Calculated properties

With rMS-RPBEl, we obtain for MnAl12 (space group Im-3) (+1.5% biaxial strain in the (001) plane) an atomic volume of 16 A^3/atom.
Calculations on the tin zinc hafnium oxide SnZnHf2O6 (space group R3, #146) with rev-vdW-DF2 yield an effective mass of electrons of 1.27 m_e.
With PBEsol+DMFT, we obtain for the Pd-Cu-In compound Pd4CuIn (space group C2/m, #12) a calculated VBM–CBM gap of 0.0 eV.
With GFN1-xTB (tight binding), we obtain for SbGa3P2As2 (space group Cm, #8) a lowest optical-branch frequency at the BZ center (negative for an imaginary mode) of 43.27 1/cm.
With DFT (PBEsol), we obtain for Sr2CuO2Cl2 (space group I4/mmm) (remark: doubtful: it includes the strain energy of another functional's geometry) a formation energy per atom of -2.2 eV/atom.
With r2SCAN meta-GGA, we obtain for ordered K0.5Rb2.5CuBr2 (space group C2/m, #12) (in the unit cell of KRb5Au2Br4) a ΘD (elastic) of 137.5 K.
Calculations on the hafnium niobium phosphide HfNb2P (space group Cmcm, #63) (pressure: 5 GPa) with r2SCAN meta-GGA yield a lattice parameter a of 3.473 Å, a b of 9.797 Å, a c-axis length of 7.949 Å, a calculated density of 9.707 g/cc, a mean nearest-neighbour distance of 2.570 Å and a shortest Hf nearest-neighbour distance of 2.707 Å.
When Xe (fcc, Fm-3m) at ambient pressure is measured, the band gap is 9.3 eV. Calculations on Xe (space group P63/mmc) (at 2 GPa) with rVV10 yield a calculated VBM–CBM gap of 5.9 eV.
With MACE-MPA-0 (machine-learned potential), we obtain for the Li-Zr-Ni-In compound LiZrNiIn (space group P4/nmm, #129) a lowest optical-branch frequency at the BZ center (negative for an imaginary mode) of 53.18 1/cm.
With PET-OMat-S (machine-learned potential), we obtain for the Sr-La-Mg compound SrLa3Mg4 (space group P4/mmm, #123) an atomic volume of 32 A^3/atom.
Calculations on CaZnBiSb (space group I4/mmm) with HSE06 hybrid DFT yield a calculated VBM–CBM gap of 0.0 eV.
Calculations on Co3Ni2 (space group P4/mmm) (+2.25% biaxial strain in the (110) plane) with MEAM (force field) yield a strain-induced change in total energy of 9.311 meV per atom and an average in-plane stress (tensile positive) of 5.852 GPa.
Calculations on SrSbAsO6 (space group P312, #149) (+4.5% shear deformation between [1-100] and [0001]) with HSE06+BSE yield a median optical transition energy E_med of 9.405 eV.
With EAM (force field), we obtain for the Fe-Co-Pt compound Fe2CoPt (space group P-6m2, #187) an atomic volume of 12 A^3/atom.
Calculations on the Co-Fe-Ni compound Co2Fe4Ni3 (space group C2/m, #12) with PET-OMat-S (machine-learned potential) yield an atomic volume of 11 A^3/atom.
With PET-OMat-S (machine-learned potential), we obtain for lutetium dicarbide (LuC2) (space group C2/c, #15) (in the unit cell of GdC2) a bulk modulus B of 45 GPa.
Calculations on the Co-Cu-Ni compound Co2Cu2Ni (space group P-1, #2) (61% unlike-species pairs, P-1 ordering) with EAM (force field) yield a speed of sound (shear waves, polycrystal) of 2.750 km s⁻¹ and a ΘD (elastic) of 407.7 K.
Calculations on the chromium indium phosphide Cr6InP (space group Pm-3, #200) with HSEsol yield an atomic volume of 12 A^3/atom.
Calculations on AlAgSTe (space group P1, #1) (58% unlike-species pairs, P1 ordering) with SevenNet-l3i5 (machine-learned potential) yield a bulk modulus B of 46 GPa.
With HLE16, we obtain for ordered RbKZnSi0.5Ge0.5 (space group Cm, #8) a calculated VBM–CBM gap of 0.9 eV.
Calculations on CoFeCrYC (space group Pmmm, #47) with DFT (PBEsol) yield a density of states within about 0.2 eV of the Fermi energy of 0.956 states/eV per atom, a spin polarization around the Fermi energy of -7.85 % and a largest atomic spin magnetic moment of 1.290 μB.
Calculations on the Ag-Co compound AgCo4 (space group I4/m, #87) with BEEF-vdW yield a total magnetic moment per atom of 1.3 μB per atom.
With HSE06 hybrid DFT, we obtain for the barium scandium tin oxide Ba2Sc2Sn2O (space group I4/mmm, #139) (remark: doubtful: it includes the strain energy of another functional's geometry) a formation energy per atom of -1.5 eV/atom.
Calculations on C7H5F2NO (space group P21, #4) (pressure: 6 GPa) with HSE06+D3(BJ) yield a calculated smallest valence-to-conduction band gap at the same k-point of 4.559 eV.
When unstrained Bi2Se2Te (skippenite, R-3m) is measured, a = 4.183, c = 29.12 Å and the density is 7.94 g/cm³ (calculated from X-ray cell). Calculations on tetradymite-type Bi2Se2Te (biaxially strained by +3% in the (11-20) plane) with HSE06+D3 yield a c-axis length of 30.96 Å, a calculated density of 7.210 g/cc, a mean nearest-neighbour distance of 2.928 Å, a shortest Bi nearest-neighbour distance of 2.850 Å, a d_max from Bi to its first coordination shell of 3.244 Å and a (11-20) out-of-plane strain of -1.234 %.
Calculations on MnAs2O6 (space group P-31m, #162) (parallel spins) with HSE06 hybrid DFT yield a total magnetic moment per atom of 0.6 μB per atom.
With M06-SX, we obtain for the strontium niobium selenide SrNb2Se6 (space group P-31m, #162) a calculated smallest valence-to-conduction band gap at the same k-point of 1.569 eV and a median optical transition energy E_med of 2.968 eV.
In the lab, C2H4N2O2 (P21/c) shows a volume of 8.97 Å³/atom (100 K, diffraction). With CHGNet 0.3.0+D3(BJ) (machine-learned potential), we obtain for C2H4N2O2 (space group P21/c, #14) an atomic volume of 9 A^3/atom.
Calculations on cubic sodium tetrathioantimonate with DFT (PBEsol) yield a calculated VBM–CBM gap of 1.9 eV.
With GFN1-xTB (tight binding), we obtain for B3N2P (space group Fmm2) (at 1 GPa) an atomic volume of 11 A^3/atom.
With SCAN, we obtain for ordered Mg0.25Hg0.75Se0.75Te0.25 (space group Pmm2, #25) a density of states within about 0.2 eV of the Fermi energy of 0.387 states/eV per atom.
In experiments on FeCu (alloy, Fm-3m), the saturation moment per atom is 1.162 μB (0 K, saturation magnetization). Calculations on FeCu (space group P4/mmm) with TPSS yield a total magnetic moment per atom of 1.4 μB per atom.